First-principles data

formula; space group; system; functional; result; lab value
Cu2MnGeS4; Pmn21; -; DFT-HSE06; "theoretical largest energy gap near the Fermi level 1.796 eV; theoretical occupied-unoccupied gap 1.796 eV; largest on-site spin moment 4.425 μ_B"; band gap = 2.21 eV (orthorhombic wurtz-stannite, powder, diffuse reflectance UV-vis-NIR), ordered moment = 4.3 μB (for Mn, neutron diffraction)
BiAs2S4; No. 1; -; DD-r2SCANH; "theoretical largest energy gap near the Fermi level 2.103 eV; theoretical occupied-unoccupied gap 2.103 eV"; -
PtSi3As2; No. 1; -; DFT-HSE06; "theoretical largest energy gap near the Fermi level 0.770 eV; theoretical occupied-unoccupied gap 0.770 eV"; -
3R-CuAlO2; -; -; WC; "theoretical largest energy gap near the Fermi level 1.919 eV; theoretical occupied-unoccupied gap 1.919 eV"; -
Ba2GeTe2F2; No. 115; S substituting for Te, 1 in every 8 substituted; DFT-PBEsol; "theoretical largest energy gap near the Fermi level 0.379 eV; theoretical occupied-unoccupied gap 0.379 eV"; -
CuHfNS; No. 166; Cl substituting for S, 1 in every 8 substituted; DFT-HSE06; "theoretical largest energy gap near the Fermi level 1.526 eV; theoretical occupied-unoccupied gap 0.000 eV"; -
HfSnPt2Se8; No. 10; -; HSE06+D3(BJ); "theoretical largest energy gap near the Fermi level 0.499 eV; theoretical occupied-unoccupied gap 0.499 eV"; -
Zn6S2Se3Te; Cm; neutral S vacancy (site 1 of 2), 36-atom cell; r2SCAN+SOC; "theoretical largest energy gap near the Fermi level 1.668 eV; theoretical occupied-unoccupied gap 1.668 eV"; -
GaAl3As4; No. 8; B substituting for Ga (site 1 of 2), 1 in every 4 substituted; r2SCAN+D3(BJ)-ATM; "theoretical largest energy gap near the Fermi level 1.411 eV; theoretical occupied-unoccupied gap 1.411 eV"; undoped Ga0.25Al0.75As (alloy, F-43m): band gap = 2.0 eV (300 K, indirect, Schottky barrier photoresponse)
Ga3NP2; No. 44; neutral Ga-on-P antisite defect, 30 atoms/cell; DD-r2SCANH; "theoretical largest energy gap near the Fermi level 0.905 eV; theoretical occupied-unoccupied gap 0.905 eV"; -
Pb6SnSe4Te3; No. 8; -; HISS; "theoretical largest energy gap near the Fermi level 0.688 eV; theoretical occupied-unoccupied gap 0.688 eV"; -
monoclinic Ag2CO3; -; Ge substituting for C, 1 in every 6 substituted; DFT-HSE06; "theoretical largest energy gap near the Fermi level 1.615 eV; theoretical occupied-unoccupied gap 1.615 eV"; undoped Ag2CO3 (monoclinic, P21/m): band gap = 2.5 eV
HgGeF6; No. 148; In substituting for Hg, 1 in every 4 substituted; DFT-HSE06; "theoretical largest energy gap near the Fermi level 4.368 eV; theoretical occupied-unoccupied gap 0.000 eV"; -
K2NaLiTe2; No. 115; neutral Na-on-Li antisite defect, 48 atoms/cell; DD-r2SCANH; "theoretical largest energy gap near the Fermi level 4.050 eV; theoretical occupied-unoccupied gap 4.050 eV"; -
PdSiS2Se; No. 12; -; rVV10; "theoretical largest energy gap near the Fermi level 0.946 eV; theoretical occupied-unoccupied gap 0.946 eV"; -
stibnite Sb2S3; Pnma; Pd substituting for Sb (5-fold site), 1 in 16; r2SCAN50; "theoretical largest energy gap near the Fermi level 3.268 eV; theoretical occupied-unoccupied gap 3.268 eV; cell spin magnetic moment 1 μ_B; largest on-site spin moment 0.412 μ_B"; undoped Sb2S3 (orthorhombic stibnite, Pnma): band gap = 1.7 eV (single crystal, optical absorption)